First-principles data

[LDA] Na2RbAsF6 (Fm-3m): volume per atom = 18 Å3/atom
[MACE-MPA-0 (machine-learned potential)] Fe2PtNi9 (Cmmm), +3% uniaxial strain along [001]: volume per atom = 12 Å3/atom
[HSE06+D3(BJ)] C24H12Br6 (P-1): calculated band gap Eg = 1.9 eV
[HSE06] cubic perovskite silver tantalate, on the lattice of KTaO3 (remark: doubtful): CBM effective mass = 0.37 mₑ
[PBEsol] ordered Li0.5Na0.5BiTi2O6 (Amm2) (remark: doubtful: it relaxed to a cell whose proportions differ from the given one's by over 8%): CBM effective mass = 0.65 mₑ
[SevenNet-0 (machine-learned potential)] Ti4AlSn (P-6m2) (remark: without LO-TO splitting): highest optical phonon frequency at Γ = 258 cm-1
[PBEsol] Ta4Ni (I4/m): bulk elastic modulus = 209 GPa
[r²SCAN] LiVRuSi (F-43m) (remark: without LO-TO splitting): highest optical phonon frequency at Γ = 507 cm-1
[HSE06] SrAg2SnS4 (I222): E_f = -0.8 eV per atom
[PBEsol] BaNiIrSi2 (I-4m2): elastic constant C33 = 65.98 GPa, elastic constant C44 = 57.02 GPa, polycrystalline Poisson's ratio ν (Hill average) = 0.295, polycrystalline longitudinal elastic wave velocity vl = 3.797 km/s, shear sound speed (polycrystalline) = 2.047 km/s, θD^el = 253.6 K
[optB88-vdW] CaSe (calcium monoselenide) (P6_3/mmc): elastic constant C33 = 115.6 GPa, elastic constant C44 = 33.06 GPa, polycrystalline Poisson's ratio ν (Hill average) = 0.228, polycrystalline longitudinal elastic wave velocity vl = 5.033 km/s, shear sound speed (polycrystalline) = 2.986 km/s, θD^el = 329.6 K
[HSE06] RbSc5Te8 (C2/m), +2% uniaxial strain along [100], other dimensions held: calculated band gap Eg = 1.1 eV
[r²SCAN] Sc2InO (R-3m), at 1.5 GPa: cell parameter a = 3.268 Å, c-axis lattice parameter = 21.56 Å, D_calc = 5.512 g cm⁻³, average nearest-neighbor distance = 2.438 Å, min. Sc–1NN distance = 2.232 Å, d_max from Sc to its first coordination shell = 2.232 Å
[rev-vdW-DF2] W3VSe8 (P-6m2): cell parameter a = 3.311 Å, c-axis lattice parameter = 26.04 Å, D_calc = 8.291 g cm⁻³, average nearest-neighbor distance = 2.532 Å
[PBEsol] RhPS (Pmn2_1): shear sound speed (polycrystalline) = 3.994 km/s, θD^el = 534.5 K
[HSE06+D3(BJ)] RuOCl2 (Immm): volume per atom = 18 Å3/atom
[HSE06+D3] GaSCl (P2_1/m): D_calc = 2.953 g cm⁻³, average nearest-neighbor distance = 2.183 Å, cell parameter a = 5.583 Å, b-axis length = 3.663 Å, c-axis lattice parameter = 7.547 Å, conventional-cell β = 90.48 °
[HSE06] NiCo3Ge3Si (R3), -0.8% biaxial strain in the (10-10) plane: DOS near EF (about ±0.2 eV) = 0.277 states/eV per atom, strain energy = 1.656 meV atom⁻¹, mean in-plane normal stress in the tension-positive convention = -2.885 GPa
[r²SCAN] Sc2AgZn (Pmma), +0.5% biaxial strain in the (001) plane: d_max from Zn to its first coordination shell = 3.436 Å, lattice strain Δd/d0 of the (001) planes = -0.341 %
[HSE06] Ag4CuAuNb2Te8 (I-4m2), at 1.5 GPa: calculated band gap Eg = 1.7 eV
[MS1] A15 wolfram, -0.5% uniaxial strain along [110]: volume per atom = 16 Å3/atom [experiment: unstrained W (Pm-3n): volume 16.42 Å³/atom (diffraction)]
[r²SCAN] m-Nb12O29, -0.8% biaxial strain in the (100) plane: d_max from O to its first coordination shell = 2.364 Å, lattice strain Δd/d0 of the (100) planes = 0.778 %
[LDA] VCo2Ge (Fm-3m): DOS near EF (about ±0.2 eV) = 1.385 states/eV per atom, average electron speed at the Fermi level = 1.640 10⁵ m/s, spin polarization ratio near the Fermi energy = -17.58 %, maximum local spin moment = 0.732 μB
[B1WC] ordered In0.625Ga0.375Te0.5Se0.5 (P3m1), at 2 GPa: calculated band gap Eg = 0.6 eV
[HISS] Nb2Mg (I4/mmm): DOS near EF (about ±0.2 eV) = 1.036 states/eV per atom, average electron speed at the Fermi level = 3.305 10⁵ m/s
[revTPSS] CsIn3 (I-4m2), -1% uniaxial strain along [001] (remark: doubtful: the gap is so narrow that the bands may be crossed or inverted): calculated band gap Eg = 0.0 eV
[PBEsol+D3(BJ)-ATM] ScB12 (scandium dodecaboride) (Fm-3m): volume per atom = 8 Å3/atom [experiment: volume 7.80 Å³/atom (diffraction)]
[HSE06+D3(BJ)] PdNS2F6 (Cmmm): calculated band gap Eg = 0.0 eV
[PET-MAD-S 1.6 (machine-learned potential)] Mo2NbW5 (Cmmm): bulk elastic modulus = 206 GPa
[rVV10] SrSb4O6Br2 (I4/mmm), +0.75% biaxial strain in the (001) plane: strain energy = 1.088 meV atom⁻¹, mean in-plane normal stress in the tension-positive convention = 1.242 GPa
[BEEF-vdW] Mn2Mo2Cr3Ru (Pmmm), at 6 GPa (remark: doubtful): net spin moment = 0.4 μB/atom
[r²SCAN] LaCoPtSi2 (P4/nmm), spins alternating (100) planes: net spin moment = 0.0 μB/atom